Cu2In2SSe3 (C2), +4.5% biaxial strain in the (100) plane by LDA → mean atomic volume 23.1 Å^3/atom
pyrochlore lutetium titanate by PBEsol → cell length a 9.977 angstrom, crystal density 7.460 g/cm^3, mean nearest-neighbor separation 2.005 angstrom, shortest Ti–neighbor distance in the first coordination shell 1.946 angstrom, distance from titanium to the furthest atom in its first coordination sphere 1.946 angstrom [measured: a = 10.024 Å (cubic pyrochlore, 0 K, powder X-ray diffraction), density = 7290 kg/m³]
half-Heusler ZrCoSb (F-43m) by LDA → E_f -0.82 eV/atom
BaMn2As2 (I4/mmm), -1% biaxial strain in the (001) plane by PBEsol → mean atomic volume 20.7 Å^3/atom
Pb2HfTiO6 (P4/mmm), at 9 GPa by r2SCAN → hole conductivity effective mass (directional harmonic mean) 0.440 m_0
YSc2N3 (Immm) by PBEsol → distance from scandium to the furthest atom in its first coordination sphere 2.314 angstrom
Ta4WMo3N8 (C2/m), +1.5% biaxial strain in the (010) plane by PBEsol → mean atomic volume 10.4 Å^3/atom
NaGaSSe (R3m) by PBE+D3(BJ) → mean atomic volume 23.5 Å^3/atom
VCo3Si4 (R3) by PBEsol → calculated bandgap energy 0.00 eV
MgCdZnO3 (P3m1) by PET-OMat-S (machine-learned potential) → mean atomic volume 11.1 Å^3/atom
LiOsO3 (lithium osmate) (R-3c), -3% biaxial strain in the (0001) plane by PET-OMAD-S (machine-learned potential) → mean atomic volume 9.5 Å^3/atom
InGaS2 (P3m1) by r²SCAN+D3(BJ) → cell length a 3.712 angstrom, c-axis length 15.94 angstrom, crystal density 4.340 g/cm^3, mean nearest-neighbor separation 2.428 angstrom
Li2PdAu (Fm-3m) by LDA → min. optical phonon freq. at Γ (imag. as negative) 128.3 cm⁻¹
cubic lead titanate by r2SCAN → mean atomic volume 12.2 Å^3/atom [measured: PbTiO3 (P4mm): volume = 12.62 Å³/atom (298 K, diffraction)]
Al4Te2SeS (P3m1) by GW (G0W0@PBEsol) → calculated bandgap energy 1.59 eV
ZrSnO4 (Cmmm) by PBEsol → calculated minimum direct band gap 2.151 eV
Ti4CrN5 (I4/m) by r2SCAN → mean atomic volume 9.4 Å^3/atom
brookite (titanium dioxide), +1.2% biaxial strain in the (001) plane by LDA → E(ε) − E(0) 3.001 meV per atom, half-trace of the in-plane stress tensor (compression negative) 3.846 GPa
Al2GaP2As (P3m1) by PBEsol → bulk modulus 81 GPa
MnNiP2S6 (C2), -1.2% biaxial strain in the (001) plane by rev-vdW-DF2 → largest atomic spin magnetic moment 4.034 μ_B, E(ε) − E(0) 2.877 meV per atom, half-trace of the in-plane stress tensor (compression negative) -1.936 GPa
21R-silicon carbide, +6.75% shear strain between [11-20] and [1-100] by GFN1-xTB (tight binding) → hole conductivity effective mass (directional harmonic mean) 1.008 m_0 [measured: unstrained SiC (4H, P63mc): hole mass = 1 m_e (density-of-states)]
Co3Cu2 (C2/m), -0.8% biaxial strain in the (100) plane by AM05 → mean atomic volume 10.6 Å^3/atom
Sn3Zr2TiO9 (Amm2) by PBEsol (remark: doubtful) → effective mass of electrons 0.37 m_0
NaNbSe2 (P6_3/mmc) by optB88-vdW → Voigt–Reuss–Hill shear modulus 42.61 GPa, Young's modulus (Voigt–Reuss–Hill average) 105.5 GPa, elastic constant C11 130.8 GPa, elastic constant C12 42.65 GPa, elastic constant C13 36.63 GPa
W2SSe2Te (Cm) by optB88-vdW → calculated bandgap energy 0.83 eV
Nb4Te3SSe4, two-dimensional structure, +3.2% uniaxial strain along a shortest lattice vector, other dimensions held by LDA → mean nearest-neighbor separation 2.566 angstrom, distance between the outermost atomic planes 3.511 angstrom, shortest Se–neighbor distance in the first coordination shell 2.551 angstrom, distance from selenium to the furthest atom in its first coordination sphere 2.600 angstrom
AuGaH4 (Cmmm) by PBE+D3(BJ) → density of electronic states g(E) within roughly 0.2 eV on either side of the Fermi level 0.029 states/eV per atom
alpha-MoB2 (P6/mmm) by PBEsol → mean atomic volume 8.6 Å^3/atom [measured: volume = 8.27 Å³/atom (diffraction)]
KNbO3 (potassium niobate) (P4mm), -0.75% uniaxial strain along [110] by PBEsol → calculated bandgap energy 1.58 eV
YRu3Si2 (P6/mmm), -1% biaxial strain in the (0001) plane by PBEsol → E(ε) − E(0) 2.863 meV per atom, half-trace of the in-plane stress tensor (compression negative) -2.402 GPa
antifluorite Mg2Sn (Fm-3m) by r2SCAN → melting temperature Tm 1137 K [measured: melting point = 778 °C (cubic)]
Ti3AlB (Pm-3m), -2.4% uniaxial strain along [110] by SevenNet-0 (machine-learned potential) → E(ε) − E(0) 2.747 meV per atom, longitudinal stress in uniaxial tension (+) or compression (−) -2.514 GPa